PtCoO2 delafossite by DFT (r2SCAN) -> average volume per atom 10.3 A^3/atom
beryllium zinc selenide (BeZnSe2) in Pmc21, orthorhombic by DFT (r2SCAN) -> calculated energy gap 2.98 eV
intermetallic MnNi in Cmmm, orthorhombic by MEAM (force field) (remark: without LO-TO splitting) -> highest Γ-point phonon frequency 274 cm⁻¹
intermetallic ScCu2Au2Sn in Imm2, orthorhombic by r2SCAN+SOC -> ΔE_f -0.29 eV per atom
strontium molybdenum fluoride (SrMoF6) in P312, trigonal, +1.6% biaxial strain in the (11-20) plane by BLYP -> total magnetic moment per atom 0.25 Bohr magnetons per atom
Pb2CaSbBr2Cl in P4/mmm by HISS -> calculated energy gap 0.00 eV
Ga2Al3PN4 in R3m by DFT (PBEsol) -> average volume per atom 12.4 A^3/atom
HfTiSe4 in P2/m by r2SCAN+D3(BJ) -> minimum distance from Hf to its nearest neighbors 2.645 Å, maximum first-shell bond length around hafnium 2.647 Å
LaPdZn2Si in Imm2 by DFT (PBEsol) -> density of states within about 0.2 eV of the Fermi energy 0.529 states/eV per atom, shear modulus (VRH average) 36.57 GPa, Hill-averaged Young's modulus 98.10 GPa, direction-averaged Drude plasma frequency 4.697 eV, ρ_0λ averaged over transport directions 14.04 10⁻¹⁶ Ω m², Poisson's ratio from the Hill-averaged bulk and shear moduli 0.341
scandium indium aluminum nitride (Sc2InAlN4) in P2/m, monoclinic by SG4 (remark: without LO-TO splitting) -> highest Γ-point phonon frequency 676 cm⁻¹
Ca3Tl3SeS2Cl3 in Cm, monoclinic by r2SCAN+rVV10 -> minimum distance from Se to its nearest neighbors 2.910 Å, maximum first-shell bond length around selenium 3.041 Å
B2 VRu in Pm-3m, cubic, -3% biaxial strain in the (111) plane by hybrid DFT (HSE06) -> average volume per atom 12.8 A^3/atom [lab value: unstrained VRu (Pm-3m): volume = 13.37 Å³/atom (diffraction)]
beryllium cadmium selenide (BeCd3Se4) in I-42m, tetragonal by DFT (PBEsol) (remark: doubtful) -> ε_s 10.7
CdSnN2 (cadmium tin nitride) in I-42d, tetragonal, on the lattice of CdGeN2 by WC -> minimum optical phonon frequency ω_min at the Γ point (imaginary modes negative) 69.74 cm⁻¹
Bi2Ge2O7 in C2/m by DFT (PBEsol) -> directional harmonic mean hole mass ⟨1/m_h*⟩⁻¹ 1.133 m_e
MgIn2 in Cmmm by DFT (r2SCAN) -> ρ 5.798 g/cm^3, ⟨d_NN⟩ 3.036 Å, unit cell dimension a 5.208 Å, unit-cell parameter b 8.945 Å, cell length c 3.123 Å, ⟨d⟩ from the Mg site to its 16 NNs 3.570 Å
intermetallic TaPd2 in Immm, orthorhombic, -1.5% uniaxial strain along [001] by DFT (PBEsol) -> average volume per atom 15.2 A^3/atom [lab value: unstrained TaPd2 (Immm): volume = 15.36 Å³/atom (diffraction)]
InGaZnO4 (indium gallium zinc oxide) in R3m, rhombohedral, -1% biaxial strain in the (10-10) plane by PET-OMAD-S+D3(BJ) (machine-learned potential) -> strain energy 1.695 meV atom⁻¹, direction-averaged in-plane stress σ_ip (positive for tension) -2.376 GPa
AgAlSe2 (silver aluminum diselenide) in P42/m, tetragonal by DFT (r2SCAN) -> ρ 4.049 g/cm^3, ⟨d_NN⟩ 2.438 Å, unit cell dimension a 6.264 Å, cell length c 6.120 Å, smallest separation between any silver atom and another atom 2.505 Å [lab value: AgAlSe2 (chalcopyrite, I-42d): density = 5.07 g/cm³ (X-ray)]
rubidium silver cadmium telluride (RbAgCdTe2) in I-4m2, tetragonal by DFT (PBEsol) -> bulk modulus K 24 GPa
MgV4AlC2 in P-6m2 by DFT (r2SCAN) -> unit cell dimension a 2.918 Å, cell length c 13.57 Å, ρ 4.631 g/cm^3, ⟨d_NN⟩ 2.210 Å
Mg2CdO3 in P-3m1, at 4 GPa by HSE12 -> calculated lowest direct band-gap energy E_dir 4.469 eV
intermetallic ScAgAl in Amm2, orthorhombic by PET-OMat-S (machine-learned potential) -> shear modulus (VRH average) 43.72 GPa, Hill-averaged Young's modulus 111.1 GPa, highest Gamma-point phonon wavenumber of the calculated cell 286.2 cm⁻¹, Poisson's ratio from the Hill-averaged bulk and shear moduli 0.271, longitudinal sound velocity v_l (polycrystalline) 5.160 km/s, polycrystalline transverse sound velocity 2.892 km/s
In5GaP5As in P3m1, trigonal, -1% biaxial strain in the (11-20) plane by DFT (PBEsol) -> average volume per atom 24.6 A^3/atom